{"compound": "tetragonal CsRb4Br5(001)", "space_group": "#139", "system": "17.3 Å thin film", "method": "r2SCAN+D3(BJ)", "IP [eV]": 6.05}
{"compound": "cubic MgPd2Sb(110)", "space_group": "#225", "system": "4.6 Å thin film", "method": "DFT-HSE06", "electronic density of states near the Fermi level (within about 0.2 eV) [states/eV per atom]": 0.364}
{"compound": "tetragonal Ti2TaSb", "space_group": "#131", "system": "Hf_Ta center, 1 of 8 replaced", "method": "r2SCAN+SOC", "substitutional energy [eV]": -0.10}
{"compound": "tetragonal PtPdSi", "space_group": "#129", "system": "neutral Pd_Si center, periodic cell with 24 atoms", "method": "optB88-vdW", "electronic density of states near the Fermi level (within about 0.4 eV) [states/eV per atom]": 0.369}
{"compound": "cubic Mo12Rh3Pb", "space_group": "#202", "method": "MACE-MPA-0 (machine-learned potential)", "B_0 [GPa]": 233}
{"compound": "rhombohedral Ag4In(0001)", "space_group": "#166", "system": "11.7 Å thin film", "method": "HSE12s", "calculated E_gap [eV]": 0.00}
{"compound": "CuIrS2", "system": "thin (11-20)-oriented layer, with a thickness of about 14 Å, orientation given in the ordered crystal's own axes", "method": "DFT-HSE06", "calculated E_gap [eV]": 1.11}
{"compound": "tetragonal Sr2MnGe2OS6", "space_group": "#113", "measured": "a = 9.521, c = 6.2 Å (295 K, powder X-ray diffraction)", "method": "DFT-r2SCAN", "remark": "not the ground state", "lattice constant a [Å]": 9.534, "lattice parameter c [Å]": 6.224}